Calculated properties

Compound; Space group; System; Theory; Heat of formation [eV atom⁻¹]; experiment
EuZrSiO5; C2/c; -; r²SCAN+rVV10; -3.5; -
TiNiSi; P-62m; -; r2SCAN; -0.8; -
monoclinic KTlPbO2; C2/m, monoclinic; -; r²SCAN+rVV10; -1.2; -
cubic ScIr2In; Fm-3m, cubic; -; r2SCAN; -0.7; -
CsDySe2; P63/mmc; -; r²SCAN+rVV10; -2.0; -
CuNbRe2S4; P-1; -; PBE; -0.6; -
tetragonal ZrFe4Zn4Al4; I4/mmm, tetragonal; -; r2SCAN; -0.2; -
tetragonal SiS2; I-42d; -; HSE06+D3; -0.7; SiS2 (Ibam): formation enthalpy -250.6 kJ/mol (298 K)
tetragonal CsKAg3Te4; I4/mmm, tetragonal; without spin polarization; r²SCAN+rVV10; -0.5; -
YPI; P21/c; -; rVV10; -1.2; -
rhombohedral EuB3O6; R3, rhombohedral; -; r2SCAN; -2.8; -
Sr3Be2O5; P21/c; -; r2SCAN; -3.0; -
rhombohedral UIrPN; R-3m, rhombohedral; -; r2SCAN; -1.2; -
orthorhombic CsReON2; Pbcm, orthorhombic; -; r2SCAN; -0.9; -
Bi4Ge3Te9; R-3m; -; r²SCAN+rVV10; -0.2; -
rhombohedral PbF3; R-3, rhombohedral; -; r²SCAN+rVV10; -2.3; -
monoclinic FeMoN2; Cm, monoclinic; -; r2SCAN; -0.4; -
trigonal Cd3In2S6; P3m1, trigonal; -; r²SCAN+rVV10; -0.7; -
rhombohedral Y(HCO2)3; R3m, rhombohedral; -; r2SCAN; -1.5; -
rhombohedral Sc2Fe4Co7; R-3m, rhombohedral; -; PBE; -0.1; -
TiTcSi; P-62m; -; r2SCAN; -0.5; -
TaSeS; R3m; -; r2SCAN; -1.1; -
tetragonal LiCuFe2Se4; I-4, tetragonal; -; r²SCAN+rVV10; -0.5; -
tetragonal Th3Sn2C; P4/mbm, tetragonal; without spin polarization; r2SCAN; -0.5; -
triclinic Cd2Mn5Fe2S10; P1, triclinic; -; r²SCAN+rVV10; -0.9; -
Se15Br2Cl2; C2; -; r²SCAN+rVV10; -0.1; -
hexagonal ScReC2; P63/mmc, hexagonal; -; r2SCAN; -0.4; -
cubic PdGa; Pm-3m, cubic; -; PBE; -0.6; PdGa (P213): formation enthalpy -143 kJ/mol (give or take 0.024, by high-temperature direct synthesis calorimetry)
tetragonal Na2LiPb; P4/nmm, tetragonal; -; r2SCAN; -0.3; -
delafossite CoPdO2; -; -; PBE; -0.8; -
tetragonal InBr2; I41/a, tetragonal; -; r2SCAN; -0.9; -
orthorhombic Fe2O2Br; Immm, orthorhombic; -; r²SCAN+rVV10; -1.2; -